Simulation summary

Compound  Symmetry  Theory  Result  lab value
Sc2Fe2C3  C2/m  r2SCAN meta-GGA  plasma energy ħω_p 1.28 eV; RMS Fermi velocity 1.55 ×10⁵ m/s; λ × ρ0 50.5 ×10⁻¹⁶ Ω m²; smallest intraband plasma frequency 1.15 eV; maximum Drude plasma frequency 1.39 eV; ρλ along the most favorable axis 42.6 ×10⁻¹⁶ Ω m²  -
C2H7BF4N4O  P21/c  r²SCAN+rVV10  me* 25.00 m₀  -
Ba3In4Bi2  C2/m  r²SCAN+rVV10  E_form -0.7 eV per atom  -
CuHfTiS4  Imma  HSE06 hybrid DFT  magnitude of the largest Ti magnetic moment within atomic spheres 0.76 Bohr magnetons  -
ScInTe3  Cmc21  HSE06 hybrid DFT  computed band-gap energy 1.2 eV  -
Bi4SeS5  C2/m  HSE06 hybrid DFT  computed minimum direct band gap 1.03 eV; bandgap calculated with spin–orbit coupling (SOC) 0.43 eV; computed spin-orbit-corrected direct band-gap energy 0.43 eV  -
BaTiSe3  Cmc21  HSE06 hybrid DFT  computed minimum direct band gap 0.05 eV; bandgap calculated with spin–orbit coupling (SOC) 0.12 eV; computed spin-orbit-corrected direct band-gap energy 0.12 eV  BaTiSe3 (P31c): band gap = 0.2 eV (lowest absorption edge in polarised infrared transmission)
Li5Cu4P6  Immm  r2SCAN meta-GGA  mean imaginary dielectric constant ε₂ due to interband transitions at wavelengths of 800 to 2500 nm 7.7  -
K2EuF5  Pnma  r2SCAN meta-GGA  occupation n_3p per K atom 6.0; K 3p-band center vs. VBM (occupied states) -10.67 eV; occupation n_5d per Eu atom 1.0; Eu 5d-band center vs. VBM (occupied states) -3.19 eV; occupation n_4f per Eu atom 6.1; Eu 4f-band center vs. VBM (occupied states) -0.57 eV  -
C18H8B2N4O4  P-1  r²SCAN+rVV10  bulk modulus B0 13 GPa  -
TaNbZn  Cmme  r2SCAN meta-GGA  ε′(633 nm) -6.7; imaginary part of the dielectric function at 633 nm 24  -
Sr2Ag5Zn5  Pmmm  r2SCAN meta-GGA  mean atoms-in-molecules (AIM) charge on Sr 1.38 e; mean atoms-in-molecules (AIM) charge on Ag -0.49 e; mean atoms-in-molecules (AIM) charge on Zn -0.07 e  -
TiTa4Nb5  P4/mmm  r2SCAN meta-GGA  mean atoms-in-molecules (AIM) charge on Ti 0.78 e; mean atoms-in-molecules (AIM) charge on Ta -0.13 e; mean atoms-in-molecules (AIM) charge on Nb -0.05 e  -
CaMg  Pm-3m  r2SCAN meta-GGA  Ca 3d projected DOS at the Fermi level (states/eV per Ca atom) 0.84  -
Na3LiPa2S6  C2/m  r2SCAN meta-GGA  unsigned on-site spin magnetic moment (Pa, w/ SOC) 0.84 Bohr magnetons  -
LaCo  R-3m  r²SCAN+rVV10  mean atoms-in-molecules (AIM) charge on La 0.82 e; mean atoms-in-molecules (AIM) charge on Co -0.82 e  -